Simulation summary

| formula | space group | case | functional | remark | result | measured |
|---|---|---|---|---|---|---|
| hafnium silicate (HfSiO4) | Pmn2_1 | (100) face, 6.0 Å thick layer | HSE06@PBE | - | ionization energy 8.43 eV | - |
| Bi2Sb2S3Te3 | C2/m | two-dimensional (2D) nanosheet, layer number N = 1 | MACE-MPA-0+D3(BJ) (machine-learned potential) | - | ΔE_f -0.21 eV atom⁻¹ | - |
| (11-20) intermetallic Pt2CdSn surface | P-6m2 | 4.1 Å thick layer | DFT (PBE) | doubtful | electronic density of states near the Fermi level (within about 0.2 eV) 0.619 states/eV per atom | - |
| (111) L12 Fe3Pd surface | - | 4.3 Å thick layer | r2SCAN meta-GGA | - | work function φ 4.70 eV | - |
| TiNbRu2 | P4/mmm | (110) surface, 8.6 Å film | DFT-LDA | doubtful: it includes the strain energy of another functional's geometry | surface energy per unit area 2.70 J/m2 | - |
| titanium tungsten nitride (TiWN) | P3m1 | - | PET-MAD-S 1.6 (machine-learned potential) | without LO-TO splitting | highest phonon wavenumber at q = 0 (without LO–TO splitting) 565 cm^-1 | - |
| silicon carbide (SiC) | Ama2 | (100) face, 5.7 Å thick layer | r2SCAN meta-GGA | - | work function φ 4.70 eV | SiC (hexagonal (listed as wurtzite), P63mc): work function = 4.4 eV |
| tin silicide (SnSi2) | C2/m | As_Sn center (next to 1 Si and 3 Sn), x_As = 8.33% | DFT-LDA | - | electronic density of states near the Fermi level (within about 0.4 eV) 0.170 states/eV per atom | - |
| thallium arsenide (TlAs) | - | slab cut parallel to the (110) plane, thickness ≈ 9 Å, Bi substituted for the outermost As | PBE+D3(BJ) | - | work function φ 3.95 eV | - |
| ZnSiAs2 | R3m | Ga substituting for Zn, 1 in 7 | DFT (PBE) | - | a-axis length 4.024 Å; c lattice constant 19.41 Å; average bond length at the dopant site (4 nearest neighbors) 2.467 Å; relative change in mean atomic volume 0.566 % | - |
| IrSbTe | Pca21 | (100) surface, 6.4 Å film | DFT (PBEsol) | - | ionization energy 4.88 eV | - |
| Ir2ZnSi2 | P-3m1 | (0001) surface, 5.5 Å film | WC | - | electronic density of states near the Fermi level (within about 0.2 eV) 0.295 states/eV per atom | - |
| SnGe2SeTe2 | P3m1 | - | r2SCAN meta-GGA | - | ΔE_f -0.15 eV atom⁻¹ | - |
| SiGe | P-1 | P_Si center (next to 1 Ge and 3 Si), 1 out of 16 | DFT (PBEsol) | - | calculated largest eigenvalue gap in the neighborhood of the Fermi level 0.439 eV; calculated highest occupied to lowest unoccupied eigenvalue gap 0.000 eV | Si0.5Ge0.5 (alloy, amorphous): optical gap = 1.45 eV (film, hydrogenated a-Si,Ge:H, about 50 at.% Ge, glow discharge, Tauc plot) |
| hafnium titanium sulfide (Hf2TiS6) | C2/m | two-dimensional (2D) nanosheet, 2 ML | PBE+D3(BJ) | - | ionization energy 6.13 eV | - |
| PtAsF | P3m1 | two-dimensional (2D) nanosheet, 2 ML | HSE06@PBE | - | calculated bandgap 0.84 eV | - |
| YAuPb | F-43m | (110) surface, 7.1 Å film | revPBE | - | calculated bandgap 0.00 eV | - |
| Nb2AsP | Pc | - | SevenNet-l3i5 (machine-learned potential) | - | ΔE_f -0.84 eV atom⁻¹ | - |
| (10-11) intermetallic PtCu surface | R-3m | 9.2 Å thick layer | DFT (PBE) | doubtful: it includes the strain energy of another functional's geometry | surface energy per unit area 1.92 J/m2 | - |
| In3Sb2P | I-4m2 | - | PET-OMat-S (machine-learned potential) | - | cell volume per atom 33.0 Å^3/atom | - |
| Ti2AlN MAX phase | - | B_N center, 1 out of 8 | PET-OMAD-S (machine-learned potential) | - | substitutional energy 3.48 eV | - |
| hafnium titanium nitride (HfTi6N7) | I4/mmm | S_N center (site 3 of 4), x_S = 14.3% | DFT (PBEsol) | - | electronic density of states near the Fermi level (within about 0.4 eV) 0.380 states/eV per atom | - |
| iridium platinum silicide (IrPtSi2) | Pmc2_1 | - | PET-OMat-S (machine-learned potential) | - | lowest zone-center optical phonon frequency (negative if imaginary) 51.05 cm^-1 | - |
| intermetallic Ag3Cu3Sn2 | Pm | In_Sn center (site 2 of 2), x_In = 25% | DFT (PBEsol) | doubtful | electronic density of states near the Fermi level (within about 0.4 eV) 0.236 states/eV per atom | - |
| (001) fcc palladium surface | - | 9.8 Å thick layer | revPBE | - | work function φ 4.92 eV | Pd (Fm-3m): work function = 4.99 eV (Richardson value, thermionic emission) |
| magnesium iron oxide (MgFeO2) | R-3m | (11-20) face, 5.9 Å thick layer | DFT (PBEsol) | - | average nearest-neighbor distance ⟨d_NN⟩ 1.998 Å; film thickness t from the outermost nuclear positions 4.356 Å; separation of the closest pair of atoms 1.962 Å | - |
| Fe6Sn2GeSi3 | P-6m2 | - | PET-OMat-S (machine-learned potential) | - | bulk modulus 128 GPa | - |
| Bi2OS2 | P4/nmm | sheet, 2 layers | HSE06@PBE | - | ionization energy 5.21 eV | - |
| intermetallic Pt3Au | Pm-3m | - | DFT (PBEsol) | doubtful: it includes the strain energy of another functional's geometry | ΔE_f 0.07 eV atom⁻¹ | - |
| WSSe | P3m1 | - | PBE+D3(BJ) | - | calculated bandgap 0.45 eV | WSSe (P3m1): optical gap = 1.9 eV (film, 1 layer, 0 K, photoluminescence) |
| WMoS2Te2 | P-6m2 | - | rev-vdW-DF2 | - | a-axis length 3.336 Å; c lattice constant 13.30 Å | - |
| WGeSi | C2/m | - | DFT (PBE) | - | electronic density of states near the Fermi level (within about 0.2 eV) 0.192 states/eV per atom | - |